Computed values

Ge₂S₅Se₃Sn₂ (P3m1, no. 156) (under 2 GPa) was studied in HSE06+D3, where its cell volume per atom equals 21 Å³ per atom. Ba₂O₉SnSrZr₂ (P-3m1, no. 164) was studied in HSE06, where its cell volume per atom equals 14 Å³ per atom. Rb3CrH6 (Fm-3m) was studied in LDA, where its cell volume per atom equals 16 Å³ per atom. Within HSE06, CaZrSO6 (P312) is found to have a cell volume per atom of 12 Å³ per atom. Within r2SCAN+D3(BJ), CB4Cl6O (R3m) is found to have a cell volume per atom of 21 Å³ per atom. Experiment gives CB4Cl6O (R3m) a volume of 22.69 Å³/atom (292 K, diffraction). Within SevenNet-l3i5 (machine-learned potential), AlFe₃ (I4/mmm, no. 139) ((001) plane strained biaxially by -3%) is found to have a cell volume per atom of 12 Å³ per atom. Within r2SCAN, In₆O₁₂W (R-3, no. 148) ((11-20) plane strained biaxially by -1.5%) is found to have a cell volume per atom of 12 Å³ per atom. Measurements on unstrained In6O12W (R-3) find a volume of 12.19 Å³/atom (diffraction). SnPbGe2 (Cc) was studied in r2SCAN, where its cell volume per atom equals 30 Å³ per atom.